PBEsol run on Na2WTlF6 in Fm-3m finished: density = 4.555 g/cm³, mean distance to the nearest neighbour = 2.307 Å, lattice constant a = 9.281 Å, mean distance from the Na site to its 12 nearest neighbours = 3.300 Å
rigid-ion Morse (force field) run on hexagonal Gd2O3 in P-3m1, -3% uniaxial strain along [1-100] finished: volume = 15.0 Å³/atom [expt.: unstrained Gd2O3 (Ia-3): volume = 15.80 Å³/atom (293 K, diffraction)]
optB88-vdW run on L12 TiPd3 in Pm-3m (remark: doubtful) finished: density of states within about 0.2 eV of the Fermi level = 0.400 states/eV per atom
SevenNet-l3i5 (machine-learned potential) run on TiSnC₂ in R3̄m, No. 166 finished: shear modulus (Hill average) = 121.9 GPa, Young's modulus (Hill average) = 309.9 GPa, elastic constant C11 = 417.8 GPa, elastic constant C12 = 151.8 GPa, elastic constant C13 = 123.6 GPa, elastic constant C33 = 400.4 GPa
PET-MAD-S 1.6 (machine-learned potential) run on Ga3AlN4 in Pm, -2.25% biaxial strain in the (001) plane, other dimensions held finished: energy relative to the unstrained cell = 17.23 meV/atom, mean in-plane stress, positive in tension = -11.50 GPa
PET-OMAD-S+D3(BJ) (machine-learned potential) run on rutile titanium dioxide, under +3.6% shear between [110] and [001] finished: lowest optical phonon at the zone centre (negative if imaginary) = 40.40 cm⁻¹
r2SCAN run on GaFe in Pm3̄m, No. 221 (remark: doubtful) finished: volume = 12.7 Å³/atom [expt.: GaFe (R-3m): volume = 13.33 Å³/atom (diffraction)]
r2SCAN+SOC run on ordered Ta₀.₂₅Nb₀.₇₅P in R3̄m, No. 166 (remark: doubtful: it includes the strain energy of another functional's geometry) finished: formation energy = -0.65 eV/atom
PBEsol run on Ga₃AsSb₂ in Imm2, No. 44 finished: volume = 26.7 Å³/atom
PBEsol run on cobalt monogermanide in Pm3̄m, No. 221 finished: bulk modulus = 176 GPa
rev-vdW-DF2 run on MoSSe in P6̄m2, No. 187 finished: lattice constant a = 3.232 Å, lattice constant c = 12.67 Å, density = 5.995 g/cm³, mean distance to the nearest neighbour = 2.476 Å, shortest distance from S to its first shell of neighbours = 2.425 Å, longest distance from S to its first shell of neighbours = 2.425 Å
PBE run on Ag2FeO2 in R-3m finished: density of states within about 0.2 eV of the Fermi level = 0.661 states/eV per atom, spin polarisation near the Fermi level = -82.50 %, largest spin moment on one atom = 1.278 μB
PBEsol run on CrCuSeTe in P3m1, +1.6% uniaxial strain along [0001] finished: magnetic moment = 0.76 μB/atom
PBE run on Ga₃P₂As in P3m1, No. 156 finished: formation energy = -0.39 eV/atom
r2SCAN+rVV10 run on TiWO5 in Pmn21 (remark: doubtful: it includes the strain energy of another functional's geometry) finished: formation energy = -2.65 eV/atom
CHGNet 0.3.0 (machine-learned potential) run on Ga₂InBiO₆ in R3, No. 146, under +1.2% shear between [11̄00] and [0001] finished: energy relative to the unstrained cell = 0.247 meV/atom, shear stress = 0.506 GPa
PBE run on ZrCoGe2Si2 in R3m, on the lattice of TiCoGe2Si2 finished: density of states within about 0.2 eV of the Fermi level = 0.278 states/eV per atom
PBEsol run on A15 trivanadium silicide in Pm3̄n, No. 223, P = 4 GPa finished: volume = 12.3 Å³/atom [expt.: V3Si (Pm-3n) at ambient pressure: volume = 13.15 Å³/atom (diffraction)]
PBEsol run on InAgTi₂ in P4mm, No. 99 finished: density of states within about 0.2 eV of the Fermi level = 0.991 states/eV per atom, mean Fermi velocity = 2.587 10⁵ m/s
PET-OMat-S (machine-learned potential) run on ordered Cd₀.₅Zn₀.₅Te₀.₈₇₅Se₀.₁₂₅ in P3m1, No. 156 finished: formation energy = -0.48 eV/atom
optB88-vdW run on MoW3S8 in Imm2, -1.6% biaxial strain in the (001) plane (remark: doubtful) finished: electron effective mass = 0.51 m_e
PET-OMat-S (machine-learned potential) run on Al₅Ir in R3̄c, No. 167, biaxially strained by -0.8% in the (0001) plane finished: energy relative to the unstrained cell = 1.198 meV/atom, mean in-plane stress, positive in tension = -1.568 GPa
PBE run on VTi₂Hf₂N₅ in R3̄m, No. 166, [112̄0] axis strained uniaxially by -3% finished: lattice constant c = 37.85 Å, density = 9.409 g/cm³, mean distance to the nearest neighbour = 2.144 Å, shortest distance from N to its first shell of neighbours = 2.096 Å, longest distance from N to its first shell of neighbours = 2.238 Å, mean transverse strain = 0.772 %
PBE run on Cr₂Mo₂CN₃ in P3m1, No. 156, biaxially strained by +1% in the (101̄0) plane (remark: doubtful) finished: volume = 9.4 Å³/atom